First-principles data

Crystal & Symmetry & observed & Functional & Result \\
\hline
Sr7CrSn8F48 & I4/mmm & - & r2SCAN0 & density 3.26 g/cm³; energy above competing phases 28 meV/atom \\
TbPdIn & P-62m & - & r2SCAN+rVV10 & density 9.81 g/cm³; energy above competing phases -40 meV/atom; states at Fermi level 0.82 per eV per atom \\
triclinic gadolinium bromotungstate (GdWO4Br) & #2 & - & r2SCAN+U & density 6.28 g/cm³; energy above competing phases -13 meV/atom \\
tetragonal gallium vanadium oxide Ga2VO4 & #91 & - & r2SCAN+U & density 5.79 g/cm³; energy above competing phases 35 meV/atom \\
triclinic LiC5O4NH8 & #1 & - & r2SCAN+D4 & density 1.65 g/cm³; energy above competing phases 87 meV/atom \\
orthorhombic yttrium germanide Y2Ge5 & #59 & - & r²SCAN & density 6.10 g/cm³; energy above competing phases 38 meV/atom; cohesive energy 4.50 eV/atom; states at Fermi level 0.33 per eV per atom \\
Bi8WSb3S16Br4 & P-1 & - & r2SCAN+rVV10 & density 6.55 g/cm³; energy above competing phases 84 meV/atom; cohesive energy 3.34 eV/atom \\
Y5Pd2Te2 & Cmce & - & r²SCAN & density 6.35 g/cm³; energy above competing phases 20 meV/atom; cohesive energy 4.80 eV/atom; states at Fermi level 0.82 per eV per atom \\
MgAgSb & F-43m & - & r²SCAN & density 6.12 g/cm³; energy above competing phases 20 meV/atom; cohesive energy 2.64 eV/atom; states at Fermi level 0.13 per eV per atom \\
cubic LiPd2Bi intermetallic & #225 & - & r²SCAN & density 10.38 g/cm³; energy above competing phases 0 meV/atom; cohesive energy 3.44 eV/atom; states at Fermi level 0.41 per eV per atom \\
zinc-blende gallium phosphide & #216 & density = 4.138 g/cm³ (zincblende, 298 K), cohesive energy = 3.61 eV per atom (with the zero-point energy taken out) & r²SCAN & density 4.13 g/cm³; cohesive energy 3.64 eV/atom \\
cubic zirconium nickel antimonide Zr3Ni3Sb4 & #220 & - & r²SCAN & density 8.28 g/cm³; energy above competing phases 16 meV/atom; cohesive energy 4.84 eV/atom \\
hexagonal barium cobalt orthosilicate (BaCoSiO4) & #173 & - & r²SCAN & density 4.61 g/cm³; energy above competing phases 35 meV/atom; cohesive energy 5.88 eV/atom \\
ThGe2 & Cmmm & ThGe2 (ZrSi2 type, Cmcm): density = 8.64 g/cm³ (pycnometry) & r²SCAN & density 8.88 g/cm³; energy above competing phases -50 meV/atom; cohesive energy 5.24 eV/atom; states at Fermi level 0.32 per eV per atom \\
orthorhombic Mg2CdTeSe2 & #36 & - & r2SCAN+rVV10 & density 4.29 g/cm³; energy above competing phases 56 meV/atom; cohesive energy 3.23 eV/atom \\
tetragonal tantalum vanadium silicide Ta2V3Si3 & #108 & - & r²SCAN & density 8.81 g/cm³; energy above competing phases 20 meV/atom; cohesive energy 6.13 eV/atom; states at Fermi level 0.45 per eV per atom \\
tetragonal TiWCu intermetallic & #129 & - & r²SCAN & density 11.21 g/cm³; energy above competing phases -8 meV/atom; cohesive energy 5.64 eV/atom; states at Fermi level 0.51 per eV per atom \\
tetragonal thulium iron germanide TmFe4Ge2 & #136 & - & r²SCAN & density 8.55 g/cm³; energy above competing phases 61 meV/atom; states at Fermi level 0.49 per eV per atom \\
triclinic MgSb4O8 & #1 & - & r²SCAN & density 5.11 g/cm³; energy above competing phases 190 meV/atom; cohesive energy 4.20 eV/atom \\
Sc2SnN & P63/mmc & - & r²SCAN & density 5.46 g/cm³; energy above competing phases 30 meV/atom; cohesive energy 5.43 eV/atom; states at Fermi level 0.29 per eV per atom \\
cubic bismuth nitride (BiN) & #225 & - & r²SCAN & density 11.10 g/cm³; cohesive energy 2.72 eV/atom; states at Fermi level 0.026 per eV per atom \\
cubic cobalt gallium boride Co20Ga3B6 & #225 & - & r²SCAN & density 8.54 g/cm³; energy above competing phases 36 meV/atom; cohesive energy 4.96 eV/atom; states at Fermi level 0.97 per eV per atom \\
cubic iron platinum nitride Fe7PtN2 & #225 & - & r²SCAN & density 9.14 g/cm³; energy above competing phases 11 meV/atom; cohesive energy 4.94 eV/atom; states at Fermi level 0.38 per eV per atom \\
monoclinic yttrium aluminum osmium oxide Y24Al7OsO48 & #8 & - & PBE0 & density 5.21 g/cm³; energy above competing phases 56 meV/atom \\